Compound, Space group, Case, Functional, Remark, K0 [GPa], lab value
Hf2TiTaO8, "P2, #3", -, CHGNet 0.3.0 (machine-learned potential), -, 148, -
InAlPAs, "Pmm2, #25", -, PET-OMat-S (machine-learned potential), -, 63, -
CsMgBiH6, "P3m1, #156", -, DFT (r2SCAN), doubtful: the cell is unstable against strain in DFT, 9, -
Hg4SSe3, "Pm, #6", -, Stillinger-Weber (force field), -, 55, -
Rb2Ca2AsSb, "P4mm, #99", -, DFT-PBEsol, -, 20, -
nickel, -, -, DFT-PBEsol, -, 227, "bulk modulus 188 GPa (fcc, 0 K)"
rock-salt ScS, Fm-3m, -, DFT-PBEsol, -, 112, -
Cd2Mg6S5Se3, "P3m1, #156", -, PET-OMat-S (machine-learned potential), -, 50, -
NaCl-type stannous selenide, -, -, DFT-PBEsol, -, 55, "SnSe (alpha-SnSe, GeS type, orthorhombic Pnma): bulk modulus 31.1 GPa (synchrotron powder XRD in DAC)"
molybdenum diboride, "P63/mmc, #194", -, PET-OMAD-S (machine-learned potential), -, 291, "MoB2 (R-3m): bulk modulus 314 GPa (powder, synchrotron XRD in diamond anvil cell to 24.1 GPa)"
Ga3As2Bi, "I-4m2, #119", constrained to the Ga3P2Bi lattice, DFT-PBE, -, 73, -
GaAl2BN4, P-6m2, -, MACE-MPA-0+D3(BJ) (machine-learned potential), doubtful: it relaxed to a cell whose proportions differ from the given one's by over 8%, 82, -
In3Al2PSb4, "R3m, #160", -, PET-MAD-S 1.6 (machine-learned potential), -, 49, -
hcp metallic silver, "P63/mmc, #194", -, DFT-PBE, -, 92, "Ag (fcc, Fm-3m): bulk modulus 100 GPa"
TiCo, "Pm-3m, #221", -, vdW-DF-cx, -, 185, bulk modulus 154 GPa
ZnO, F-43m, -, DFT (LDA), -, 158, "ZnO (wurtzite, P63mc): bulk modulus 139 GPa"
TaTi2N3, "Cm, #8", -, MACE-MPA-0 (machine-learned potential), -, 316, -
niobium digermanide, "I4/mmm, #139", -, PET-OMAD-S (machine-learned potential), -, 138, -
Sc3V3N8, P-6, -, PET-OMat-S (machine-learned potential), -, 125, -
TaSiC2, "P3m1, #156", -, PET-MAD-S 1.6 (machine-learned potential), -, 211, -
rhombohedral perovskite potassium metaniobate, -, -, DFT-PBE, -, 99, KNbO3 (Amm2): bulk modulus 142 GPa (high-pressure X-ray diffraction)
TiMoRu2, "P4/mmm, #123", -, DFT-PBEsol, -, 267, -
Cu2ScN2I, I-4m2, -, BLYP, -, 101, -
In2GaAlP4, "P-4m2, #115", constrained to the In2GaAlAs4 lattice, DFT-PBE, -, 38, -
Y2TaNbO8, Pnc2, -, MACE-MPA-0 (machine-learned potential), -, 159, -
Hf2Nb2CN3, "Pm, #6", -, PET-OMat-S (machine-learned potential), -, 255, -
aluminium, -, -, MACE-MPA-0 (machine-learned potential), -, 82, bulk modulus 70 GPa (approximate)
PdMg, P4/mmm, -, PET-OMAD-S (machine-learned potential), -, 99, -
cubic cadmium monosulfide, "F-43m, #216", -, PET-OMAD-S (machine-learned potential), -, 60, CdS (P63mc): bulk modulus 62 GPa
InGa2As2Sb, "Imm2, #44", -, DFT (r2SCAN), -, 57, -
K2PdC2, "P-3m1, #164", -, DFT (LDA), -, 44, -
HfTa2O6, "P-3m1, #164", -, MACE-MPA-0 (machine-learned potential), doubtful: it relaxed to a cell whose proportions differ from the given one's by over 8%, 293, -